With rev-vdW-DF2, we obtain for Nb3Ti2Se7Te3 in No. 156 a N(E) within ~0.4 eV of E_F of 0.541 states/eV per atom.

With PBEsol, we obtain for PdNi2B in No. 63 a reflectance (589 nm) of 63.93 %, a n(589 nm) of 2.162, an Im(ñ) at 589 nm of 3.739, a n(193 nm) of 1.534 and an Im(ñ) at 193 nm of 1.775.

With rVV10, we obtain for CH7P7O4 in No. 7 an average electron effective mass of 2.63 m_e.

With EAM (force field), we obtain for Fe2Pd2Ni5 in No. 12 ((010)-plane biaxial strain: +3%) an energy relative to the unstrained structure of 5.825 meV/atom and an average in-plane stress (tensile positive) of 2.035 GPa.

Calculations on Zr6CuP2 in No. 189 with r2SCAN yield a ΔH_f of -0.81 eV per atom.

Calculations on C12H4P2Se2 in No. 2 (at a pressure of 6 GPa) with HSE06+D3 yield an average volume per atom of 11.3 Å³/atom.

Calculations on AgAl2S3I in Cm with PET-OMat-S (machine-learned potential) yield a ΔH_f of -0.83 eV per atom.

Calculations on GeSb2S4 in No. 119 with MACE-MPA-0 (machine-learned potential) (remark: without LO-TO splitting) yield a top zone-centre optical mode of 225 cm-1.

With BEEF-vdW, we obtain for In4Sn4SbAs3 in No. 215 (remark: doubtful) a N(E) within ~0.4 eV of E_F of 0.350 states/eV per atom.

Calculations on CdZnSe2 in P3m1 with SCAN yield an average electron effective mass of 0.10 m_e.

With HSE06, we obtain for In4Ga3P3As4 in No. 160 a computed minimum direct band gap of 0.754 eV.

Calculations on Cd5OTe4 in No. 119 (at a pressure of 1.5 GPa) with AK13 yield a hole eff. mass (directional harmonic avg.) of 1.052 m_e.

With r2SCAN, we obtain for Pb2Sn2SeS3 in Cmmm (+0.5% uniaxial strain along [001]) a longest Se–X distance (X = first-shell neighbor) of 3.020 angstrom and an average Poisson strain of -0.153 %.

Calculations on TiRuSi in No. 62 (uniaxial strain ∥ [010]: +2%, transverse dimensions constant) with mBEEF (remark: doubtful: the average over energy may be far from the value at the Fermi level itself, and can even change the other way) yield a N(E) within ~0.4 eV of E_F of 0.428 states/eV per atom.

With vdW-DF2, we obtain for Al5As4Sb in No. 82 an average electron effective mass of 0.07 m_e.

With LDA, we obtain for ZrTa2Zn3 in No. 123 a N(E) within ~0.2 eV of E_F of 0.485 states/eV per atom.

Calculations on PbGe3SSe3 in No. 8 (-0.75% strain applied along the [010] axis) with WC yield a computed minimum direct band gap of 0.429 eV.

With MACE-MPA-0 (machine-learned potential), we obtain for FePt6Ni in No. 123 an arithmetic mean of the Voigt and Reuss shear moduli of 87.10 GPa, a Young's modulus (Voigt–Reuss–Hill average) of 233.4 GPa, a frequency of the highest optical mode at Γ in the computed cell of 214.4 cm-1, a Hill-averaged Poisson ratio of 0.340, a v_L (polycrystal) of 4.461 km/s and a transverse wave speed c_T in a polycrystalline solid of 2.198 km/s.

With rVV10, we obtain for C4Cl4S3 in P-1 (+0.75% biaxial strain in the (001) plane) an average volume per atom of 20.5 Å³/atom. Experimentally, unstrained C4Cl4S3 (P-1) has a volume of 21.18 Å³/atom (180 K, diffraction).

With r2SCAN, we obtain for Ir8Te5S7 in No. 1 (biaxially strained by +2.4% in the (001) plane, cell otherwise fixed) a mean nearest-neighbor separation of 2.467 angstrom, a shortest Te nearest-neighbour distance of 2.549 angstrom and a longest Te–X distance (X = first-shell neighbor) of 2.660 angstrom.

Calculations on Ru6Ag6CuNi3 in No. 42 (applied [001]–[100] shear of +4.5%) with r2SCAN yield a mean nearest-neighbor separation of 2.587 angstrom, a shortest Cu nearest-neighbour distance of 2.627 angstrom and a longest Cu–X distance (X = first-shell neighbor) of 2.961 angstrom.

With LDA, we obtain for MnV2S6 in No. 12 a computed band gap E_g of 0.00 eV.

Calculations on MgZn3O4 in No. 6 with PBEsol yield an average volume per atom of 11.9 Å³/atom.

Calculations on K2CdSiTe4 in No. 42 with r²SCAN+rVV10 yield a hole eff. mass (directional harmonic avg.) of 0.625 m_e.